DFT results

- InGaAlSb3 (P3m1): DFT (PBEsol) (remark: without LO-TO splitting) top zone-centre optical mode 312 cm-1
- BrPV2 (Amm2, orthorhombic): hybrid DFT (HSE06) maximum site-projected spin moment 2.146 Bohr magnetons
- YNbO4 (Cmmm): DFT (PBEsol) formation energy from the elements -3.1 eV atom⁻¹
- B1 SSc: r²SCAN+rVV10 V/N 18 A^3/atom [expt.: volume 17.23 Å³/atom (diffraction)]
- ordered Ba0.5Sr0.5Hf0.5Zr0.5O3 (R-3m, rhombohedral), +1% uniaxial deformation along [1-100]: DFT (PBEsol) average electron effective mass 0.48 m₀
- AlInO3 (R3m, rhombohedral): PBE+D3(BJ) average electron effective mass 0.19 m₀
- ordered Ga0.75Al0.25P0.25As0.75 (Cm, monoclinic), +2.4% biaxial strain parallel to (010): PBE0@PBE calculated energy gap 2.0 eV
- alpha-Zr: WC V/N 23 A^3/atom [expt.: volume 23.28 Å³/atom (diffraction)]
- CaCu4Ge4La (C2/m, monoclinic): DFT (PBE) calculated energy gap 0.0 eV
- Mg3S2Se (I-4m2, tetragonal): PET-MAD-S 1.6 (machine-learned potential) bulk modulus K 54 GPa
- Ga6NP5 (C222, orthorhombic), +1.2% biaxial strain parallel to (001): PET-OMat-S (machine-learned potential) ΔE vs. the undeformed cell 2.294 meV/atom, average in-plane normal stress (+ tensile, − compressive) 1.604 GPa
- NiAs-type MoN, -2.25% biaxial strain parallel to (11-20): DFT (PBE) length of lattice vector a 2.827 angstrom, c-axis length 5.557 angstrom, crystal density 9.312 g/cm^3, avg. NN distance rNN 2.151 angstrom, shortest Mo–neighbor distance in the first coordination shell 2.151 angstrom, distance from molybdenum to the furthest atom in its first coordination sphere 2.159 angstrom [expt.: unstrained MoN (hexagonal): density 9.2 g/cm³ (298 K)]
- beta-Ga2O3 (C2/m, monoclinic), +1% uniaxial deformation along [010]: SevenNet-0+D3(BJ) (machine-learned potential) ΔE vs. the undeformed cell 0.734 meV/atom, uniaxial stress (tension positive) 2.175 GPa
- ordered InSe0.125S0.125Te0.75 (Cmm2, orthorhombic): PET-MAD-S 1.6 (machine-learned potential) V/N 32 A^3/atom
- C5HfNb2Ta2 (P1, triclinic), ordered, space group Cm: DFT (PBE) density of states within about 0.4 eV of the Fermi energy 0.314 states/eV per atom
- SeZn (P6_3/mmc, hexagonal): PBE+D3(BJ) ΔE relative to the ZB phase 248.6 meV/atom
- ordered Sc0.25Ga0.25Al0.5N (P3m1, trigonal): PET-OMAD-S (machine-learned potential) Hill-averaged shear modulus GH 76.14 GPa, E_VRH 199.5 GPa, elastic stiffness constant C11 297.4 GPa, elastic stiffness constant C12 121.6 GPa, elastic stiffness constant C13 112.3 GPa, elastic stiffness constant C33 289.9 GPa
- BaO2Pb (Pma2, orthorhombic): DFT (PBEsol) V/N 20 A^3/atom
- 1T-CrS2: optB88-vdW V/N 17 A^3/atom
- AsPPbZn (P3m1, trigonal), cell parameters taken from ZnSnPAs: DFT (PBE) calculated energy gap 0.0 eV
- CuPt-ordered Ga0.5Al0.5As (R3m, rhombohedral), +1% biaxial strain parallel to (0001): HSE06@PBE calculated minimum direct band gap 1.141 eV
- PtS2Se2Sn, two-dimensional structure, under an in-plane biaxial strain of +1.6%: PET-OMAD-S (machine-learned potential) ΔE vs. the undeformed cell 5.215 meV/atom, mean normal membrane stress (tension positive) 1.318 N/m
- TiW3 (R-3m): DFT (PBE) density of states within about 0.2 eV of the Fermi energy 0.863 states/eV per atom, Fermi velocity averaged over the Fermi surface 4.790 10⁵ m/s
- ordered Sn0.375Si0.625 (P-43m, cubic): hybrid DFT (HSE06) calculated minimum direct band gap 1.143 eV
- ordered InP0.5Sb0.5 (R3m, rhombohedral): SevenNet-l3i5 (machine-learned potential) bulk modulus K 43 GPa
- Al3Ni3YZr2 (Imm2, orthorhombic), under biaxial strain of +2.4% in the (001) plane, other dimensions fixed: DFT (PBE) avg. NN distance rNN 2.629 angstrom, shortest Ni–neighbor distance in the first coordination shell 2.494 angstrom, distance from nickel to the furthest atom in its first coordination sphere 2.843 angstrom
- ordered InGa0.5Al0.5S3 (Cm, monoclinic), under biaxial strain of +3% in the (010) plane, other dimensions fixed: HSE06@PBE calculated energy gap 1.9 eV
- Al2LuO6Sc (P2_1/c, monoclinic): DFT (PBEsol) formation energy from the elements -3.1 eV atom⁻¹
- Al6TaW (P-6m2, hexagonal): PET-MAD-S 1.6 (machine-learned potential) V/N 15 A^3/atom
- MgTe (P6422): PBEsol+SOC calculated minimum direct band gap 1.592 eV [expt.: MgTe (F-43m): band gap 3.67 eV (2 K)]
- In2Ga6Te3Se5 (P3m1), at 1 GPa: vdW-DF-cx V/N 28 A^3/atom
- HfO4Si (I-4m2, tetragonal): DFT (LDA) elastic stiffness constant C33 344.2 GPa, elastic stiffness constant C44 54.02 GPa, νH 0.351, polycrystalline longitudinal sound velocity 6.880 km s⁻¹, polycrystalline shear wave velocity 3.294 km s⁻¹, Debye temperature (elastic) 495.8 K